Calculated properties

HfO2 (hafnium oxide) [C2/m] by AM05 -> heat of formation -3.53 eV atom⁻¹; vs expt.: HfO2 (phase not stated): formation enthalpy = -271 kcal/mol, or -3.92 eV/atom (298 K)
Ba1 Sn16 Sr7 [Pm] by DFT-PBEsol -> heat of formation -0.55 eV atom⁻¹
C1 Hf3 N3 Zr1 [Pm-3m] by PET-OMAD-S (machine-learned potential) -> heat of formation -1.76 eV atom⁻¹
Ga3BN2P2 [P-4m2] by hybrid DFT (HSE06) (remark: doubtful: it includes the strain energy of another functional's geometry) -> heat of formation -0.35 eV atom⁻¹
Ag1 Al2 Au1 [P4/mmm] by PET-OMat-S (machine-learned potential) -> heat of formation -0.15 eV atom⁻¹
Al1 Nb2 V3 [R-3m] by PET-OMat-S (machine-learned potential) -> heat of formation -0.13 eV atom⁻¹
Ag3Sn [P63/mmc] by DFT (LDA) (remark: doubtful: it includes the strain energy of another functional's geometry) -> heat of formation 0.00 eV atom⁻¹; vs expt.: Ag3Sn (Pmmn): formation enthalpy = -18.76 kJ/mol (298.15 K, solid-state EMF at 327-427 K)
SrMgAu2Al2 [P-3m1] by r2SCAN+SOC -> heat of formation -0.66 eV atom⁻¹
In1 N4 Sc2 Y1 [Pmmm] by RPA@r2SCAN -> heat of formation -1.44 eV atom⁻¹
Al4 Ga1 Ir5 [P4/mmm] by BEEF-vdW -> heat of formation -0.83 eV atom⁻¹
Mo2 Sc1 Si2 [P4/mbm] by r2SCAN+SOC -> heat of formation -0.50 eV atom⁻¹
TiNi3Pt [Cm] by DFT-PBEsol -> heat of formation -0.44 eV atom⁻¹